compound	symmetry	case	method	remark	highest-frequency Γ mode without LO–TO splitting [cm^-1]	expt.
fluorite-type LuH$_{2}$	#225	+0.75% (001) biaxial strain	PET-MAD-S 1.6 (machine-learned potential)	without LO-TO splitting	1232	unstrained LuH2 (Fm-3m): highest zone-centre phonon 1200 cm⁻¹ (powder, Raman spectroscopy)
ZrIrSi$_{3}$	#107	-	PBE	without LO-TO splitting	464	-
ZrHfNb$_{2}$N$_{4}$	#187	-	PET-OMAD-S (machine-learned potential)	without LO-TO splitting	629	-
2H-SiC	P63mc	at 6 GPa	GFN1-xTB (tight binding)	without LO-TO splitting	744	SiC (3-layer polytype, F-43m) at ambient pressure: highest zone-centre phonon 795 cm⁻¹ (Raman)